According to PBEsol, K2MgGeS4 [No. 121] has an average volume per atom of 23.2 Å³/atom.
According to LDA, Ca4As2HI [No. 166] has a computed smallest valence-to-conduction band gap at the same k-point of 1.695 eV.
At the r2SCAN level, AgCuAl4 [No. 166] (lattice fixed to that of RuCuAl4) shows a (ρλ)_c of 10.86 10⁻¹⁶ Ω m².
According to r2SCAN+D3(BJ), hafnium trisulfide [No. 11] (uniaxially strained by -4.5% along [010], zero transverse strain) has a strain energy per atom of 24.61 meV per atom and an axial stress under uniaxial loading (tensile positive) of -8.896 GPa.
According to HSE06, magnesium telluride [No. 136] (P = 1.5 GPa) has a computed smallest valence-to-conduction band gap at the same k-point of 3.420 eV. Experiment gives MgTe (F-43m) at ambient pressure a band gap of 3.5 eV (quoted in the Experimental column of Table 1).
At the GW (G0W0@HSE06) level, K5AuBr4 [No. 12] shows a computed band-gap energy of 5.81 eV.
According to optB86b-vdW, ZrNbRu2 [No. 123] has an average volume per atom of 16.5 Å³/atom.
According to r2SCAN, InGa3Sb3As [Pmm2] has an average nearest-neighbor distance around Sb (CN = 4) of 2.701 Å.
According to PBEsol, YScCSe [No. 187] has an a of 3.597 Å, a c-axis length of 12.67 Å, a ρ of 5.260 g/cc and an average nearest-neighbor distance ⟨d_NN⟩ of 2.519 Å.
At the PET-OMAD-S (machine-learned potential) level, Mg2Cd3S4Se [No. 44] (-0.75% biaxial strain parallel to (001)) shows an average volume per atom of 24.4 Å³/atom.
According to PBEsol, Ti4P5 [No. 87] has a D(E) averaged from about 0.2 eV below to about 0.2 eV above E_F of 0.410 states/eV per atom, a G_Hill of 64.87 GPa, a VRH Young's modulus of 162.6 GPa, an elastic stiffness constant C11 of 221.5 GPa, an elastic stiffness constant C12 of 57.24 GPa and an elastic stiffness constant C13 of 36.65 GPa.
At the HISS level, Hf2ZrSiO8 [No. 121] (lattice fixed to that of Hf2ZrGeO8) shows a computed smallest valence-to-conduction band gap at the same k-point of 6.739 eV.
According to PBEsol, AgCuFe2O4 [P-6m2] has a bulk modulus of 170 GPa.
At the RS-DDH level, K2Se [Fdd2] shows a computed smallest valence-to-conduction band gap at the same k-point of 3.858 eV.
According to r2SCAN, TaTiSi [No. 189] (lattice fixed to that of ZrTiSi) has a D(E) averaged from about 0.2 eV below to about 0.2 eV above E_F of 0.854 states/eV per atom.
At the TM level, Rb2TlTaSe4 [I-42m] shows a heat of formation of -0.95 eV per atom.
According to rMS-RPBEl, PdPtSn2 [Pmn21] has a D(E) averaged from about 0.4 eV below to about 0.4 eV above E_F of 0.267 states/eV per atom and an E_mix (ref. PdSn and PtSn, both Pnma) of -13.25 meV per atom.
According to PET-MAD-S 1.6 (machine-learned potential), Sc2Pd2AgAu [No. 38] has a bulk modulus of 106 GPa.
According to HSE06, FeC2N2S2 [P-1] has a net magnetic moment μ of 0.00 Bohr magnetons per atom.
According to r2SCAN, Mg3Zr2TiPd6 [No. 71] has a D(E) averaged from about 0.4 eV below to about 0.4 eV above E_F of 0.667 states/eV per atom, a maximum zone-centre vibrational frequency of the computational cell of 285.4 1/cm and an E_mix (ref. MgZrPd2 and MgTiPd2, both Fm-3m) of 2.280 meV per atom.
According to PBEsol, NbRu7 [P-6m2] has an electrical resistivity at 300 K of 13.9 μΩ·cm.
According to WC, CsSn2F5 [No. 139] has a softest optical mode frequency at q = 0 (negative if unstable) of 68.81 1/cm.
According to v2-sregTM, Zr2Ge [I4/mcm] has a computed band-gap energy of 0.00 eV.
According to MACE-MPA-0 (machine-learned potential), YZrIn [No. 107] has a heat of formation of -0.23 eV per atom.
According to LDA, V2Cr3 [No. 139] (+0.5% biaxial strain parallel to (110)) has a D(E) averaged from about 0.2 eV below to about 0.2 eV above E_F of 0.622 states/eV per atom, a strain energy per atom of 0.625 meV per atom and a mean biaxial stress (tension positive) of 1.750 GPa.
According to rev-vdW-DF2, KLiTe [No. 194] has a heat of formation of -1.08 eV per atom.
At the PBEsol level, AuSiAs [R3m] shows an elastic stiffness constant C13 of 39.68 GPa, an elastic stiffness constant C33 of 321.4 GPa, an elastic stiffness constant C44 of 12.26 GPa and a Poisson's ratio (Voigt–Reuss–Hill average) of 0.308.
At the PBEsol level, GaAlB3N5 [No. 160] (P = 10 GPa) shows an average volume per atom of 7.6 Å³/atom.
According to r2SCAN, Zr8Fe3Ge [P422] has a ρ of 6.915 g/cc, an average nearest-neighbor distance ⟨d_NN⟩ of 2.735 Å, an a of 6.628 Å, a c-axis length of 5.303 Å and an average Fe-site bond length (10 nearest neighbors) of 2.772 Å.
At the BLYP level, TeSe3O12 [P2] (+1.5% shear strain between [001] and [010]) shows a computed smallest valence-to-conduction band gap at the same k-point of 1.145 eV.
According to LDA, CIN [R3m] (at 2 GPa) has a softest optical mode frequency at q = 0 (negative if unstable) of 175.8 1/cm.
According to r2SCAN, SrNiCuSi [No. 187] has an a of 4.067 Å, a c-axis length of 10.54 Å, a ρ of 5.234 g/cc and an average nearest-neighbor distance ⟨d_NN⟩ of 2.522 Å.